Simulation summary

Formula, Space group, Case, Functional, Result, observed
LaYGeI2, R3m, -, r2SCAN, electron effective mass m* 0.41 m_e, -
vanadium dioxide(R), -, "(100) facet, 6.8-Å-thick slab", PBEsol, DOS near E_F (about ±0.2 eV) 0.421 states/eV per atom; spin polarization ratio near the Fermi energy 81.39 %; maximum atom-resolved spin moment 1.418 μB, -
ZnHgSeTe, "R3m, no. 160", -, PBE, bulk modulus 42 GPa, -
rutile SnO2, P42/mnm, -, HSE06@PBE, calculated min. direct gap 2.344 eV, "band gap 3.7 eV (rutile, 0 K)"
InGaN2, P3m1, -, PBE, calculated widest gap in the density of states around E_F 0.295 eV; calculated energy gap between occupied and unoccupied states 0.295 eV, "In0.5Ga0.5N (alloy, wurtzite, P63mc): band gap 1.75 eV (film, 295 K, optical absorption)"
Sn3Si, "P-4m2, no. 115", "neutral lithium interstitial (Li_i), 32-atom supercell", PBE, calculated energy gap between occupied and unoccupied states 0.000 eV, -
WAlGaO6, "P-42_1m, no. 113", "(100) facet, 6.9-Å-thick slab", PBE0@PBE, calculated min. direct gap 4.654 eV, -
WTiO4, I-4m2, -, PBE, cell volume per atom 11.3 Å3/atom, -
CuLiS, "P6_3/mmc, no. 194", "(11-20) facet, 9.7-Å-thick slab", SevenNet-0 (machine-learned potential), surface energy σ 0.39 J/m^2, -
WSiC2, P3m1, "B substituting for Si (site 2 of 2), 1 in 8", PBE, DOS near E_F (about ±0.4 eV) 0.354 states/eV per atom, -
SrCu2Sb2, P4/nmm, "(100) surface, 9.2 Å film", vdW-DF, surface energy σ 0.66 J/m^2, -
Rh2YGe2, "I4/mmm, no. 139", "(100) facet, 8.2-Å-thick slab", rev-vdW-DF2, calculated band gap 0.00 eV, -